DFT results

| crystal | symmetry | theory | volume per atom [Å3/atom] | experiment |
|---|---|---|---|---|
| Ca3PbSn4O12 | Pm, no. 6 | r²SCAN | 12.7 | - |
| KInSb | P-3m1 | r2SCAN+rVV10 | 36.0 | - |
| TlCuZn6Be6S14 | R3, no. 146 | r2SCANh | 17.6 | - |
| La4Ti4O12NF | F-43m | r2SCAN+U | 13.0 | - |
| double perovskite Ca2AlNbO6 | - | r²SCAN | 11.1 | - |
| KNaGa2Ti4O12 | P21/m, no. 11 | r2SCAN+rVV10 | 12.4 | - |
| Pd19Tl5 | Pmmm, no. 47 | r²SCAN | 16.3 | - |
| Heusler MgNi2In | Fm-3m | r²SCAN | 14.3 | - |
| Mg3Pt7Au4 | Cmmm, no. 65 | r²SCAN | 15.9 | - |
| CuGa3P2Se2 | P-4m2, no. 115 | r²SCAN | 21.0 | - |
| PdAu6Cd | I4/mmm, no. 139 | r²SCAN | 17.4 | - |
| Ce2Mo3O12 | C2/c, no. 15 | r²SCAN | 14.8 | - |
| Ni3Be2 | R-3m, no. 166 | PBEsol | 9.1 | - |
| Ag2AlF5 | Immm, no. 71 | r2SCAN+rVV10 | 12.7 | - |
| Cu24AsSe11 | P1 | r²SCAN | 16.7 | - |
| Ca5TeSe4 | R-3m, no. 166 | r2SCAN+rVV10 | 26.9 | - |
| K2Ni9In2Sn5 | P-3m1, no. 164 | r2SCAN+rVV10 | 18.6 | - |
| GaAl3N4 | Pmn21 | r2SCAN+rVV10 | 10.6 | - |
| Hf3Hg2N2 | R-3m, no. 166 | r²SCAN | 15.8 | - |
| Cu2Mn4TeSe6S | R-3m, no. 166 | r²SCAN | 20.7 | - |
| CaNiGa | P63/mmc, no. 194 | r²SCAN | 20.0 | - |
| SrLa4O7 | C2/m, no. 12 | HSE06 | 17.0 | - |
| Ca7Mg2Te4Se5 | P-3m1, no. 164 | r²SCAN | 27.5 | - |
| CdCrO4 | Pmn21 | r2SCAN+U | 13.5 | CdCrO4 (Cmcm): volume = 14.29 Å³/atom (diffraction) |